{"compound": "ZrI2Cl", "space_group": "Amm2", "system": "Te substituting for I (site 2 of 3), 1 in 16", "method": "vdW-DF2", "theoretical HOMO-LUMO gap [eV]": 0.000}
{"compound": "LuLaO2", "space_group": "R-3m", "system": "(11-20) surface plane, 8.4 Å thick film", "method": "HSE06 hybrid DFT", "work function Φ [eV]": 3.00}
{"compound": "Hf3Se2", "space_group": "I4/mmm", "system": "2D sheet, thickness of 2 layers", "method": "MS0", "density of states N(E) averaged over approximately E_F ± 0.2 eV [states/eV per atom]": 0.298}
{"compound": "MnNb2Ge", "space_group": "Ama2", "method": "r2SCAN meta-GGA", "ν (Hill average)": 0.296, "longitudinal sound velocity v_l (polycrystalline) [km/s]": 6.174, "polycrystalline shear wave velocity [km/s]": 3.321, "Θ_D (elastic) [K]": 447.1}
{"compound": "WPt8", "space_group": "I4/mmm", "system": "Pd dopant on a Pt site (Pd_Pt) (next to 10 Pt and 2 W), 1 out of 24", "method": "HSE06 hybrid DFT", "energy of substitution [eV]": -0.03}
{"compound": "La4H3F9", "space_group": "Cm", "method": "HSE06 hybrid DFT", "D_calc [g/cm³]": 5.581, "⟨d_NN⟩ [angstrom]": 2.407, "unit cell dimension a [angstrom]": 16.31, "unit-cell parameter b [angstrom]": 4.066, "c-axis length [angstrom]": 7.307, "conventional unit-cell parameter β [degrees]": 116.4}
{"compound": "HfO2", "system": "slab model of the (110) surface, ~11 Å thick", "method": "HSE12+SOC", "conduction band minimum below the vacuum level [eV]": 1.29}
{"compound": "β-Li3TaO4", "system": "Co dopant on a Li site (Co_Li) (site 3 of 3), 1 out of 12", "method": "HSE06 hybrid DFT", "theoretical max. energy gap near E_F [eV]": 3.116, "theoretical HOMO-LUMO gap [eV]": 3.116, "cell spin magnetic moment [Bohr magnetons]": 2, "largest atomic spin magnetic moment [Bohr magnetons]": 1.991, "observed": "undoped Li3TaO4 (C2/c): smallest direct gap 4.85 eV (diffuse reflectance)"}
{"compound": "Ti4O5", "space_group": "I4/m", "system": "(001) surface, 4.1 Å film", "method": "PET-OMat-S (machine-learned potential)", "γ_surf [J/m^2]": 0.76}
{"compound": "Mg6Si2N", "space_group": "Fm-3m", "system": "Co dopant on a Mg site (Co_Mg), 1 out of 48", "method": "r2SCAN meta-GGA", "energy of substitution [eV]": 1.30}
{"compound": "Ba2Nb5O9", "space_group": "P4/mmm", "system": "Cs substituting for Ba, 1 in 4", "method": "HSE06 hybrid DFT", "energy of substitution [eV]": 2.54}
{"compound": "Au2Ag3", "system": "(100) film, about 10 Å thick", "method": "HSE06 hybrid DFT", "theoretical E_g [eV]": 0.00}
{"compound": "β-InSe", "system": "Mo dopant on a Se site (Mo_Se), 1 out of 16", "method": "HSE06 hybrid DFT", "theoretical HOMO-LUMO gap [eV]": 0.000, "cell spin magnetic moment [Bohr magnetons]": 2, "largest atomic spin magnetic moment [Bohr magnetons]": 1.767}
{"compound": "CoAsTe", "space_group": "P213", "system": "(001) surface plane, 14.8 Å thick film", "method": "DFT-LDA", "VBM depth below vacuum [eV]": 4.90}
{"compound": "Pd2AuAg2In2", "space_group": "C2/m", "system": "neutral Pd on the Au site (Pd_Au), 28-site supercell, all Δμ = 0 relative to the elemental phases", "method": "r2SCAN meta-GGA", "defect formation enthalpy ΔH_f [eV]": -0.38}
{"compound": "Pb5HgTe6", "space_group": "C2/m", "system": "neutral Te vacancy (site 1 of 2), 36-atom cell", "method": "optB86b-vdW", "theoretical HOMO-LUMO gap [eV]": 0.000}